DFT results

Compound  Space group  Case  Functional  Result  experimental value
B1 Ga2 Mn2 Y2  C2/m, no. 12  -  DFT-PBEsol  volume 16.2 Å³ per atom  -
double perovskite NaLa2TaO6  -  +4.5% shear strain between [010] and [001]  DFT-r2SCAN  calculated band gap 4.49 eV  -
Fe6SnSi  R-3m  -  DFT-PBEsol  magnetic moment 1.31 μB per atom  -
S2 Sn1  Fd-3m, no. 227  -  DFT-HSE06  calculated band gap 2.17 eV  S2 Sn1 (hexagonal, P-3m1): band gap = 2.3 eV
B1 Co2  I4/mcm, no. 140  +2.4% biaxial strain in the (001) plane, other dimensions held  DFT-r2SCAN  density of states within about 0.2 eV of the Fermi level 0.549 states/eV per atom; spin polarisation near the Fermi level -61.57 %; largest spin moment on one atom 1.497 μB  unstrained B1 Co2 (I4/mcm): ordered moment = 0.764 μB (for Co, saturation magnetization)
spinel MgSc2S4  -  +1.5% uniaxial strain along [001]  DFT-PBEsol  calculated smallest direct gap 1.443 eV  unstrained MgSc2S4 (Fd-3m): band gap = 3.0 eV (powder, 300 K, optical)
kotulskite (PdTe)  -  -  optB88-vdW  density of states within about 0.2 eV of the Fermi level 0.522 states/eV per atom; mean Fermi velocity 5.605 10⁵ m/s  -
wurtzite HgS  -  -  AM05  formation energy -0.28 eV per atom  HgS (P3121): formation enthalpy = -58.2 kJ/mol (298 K, red form)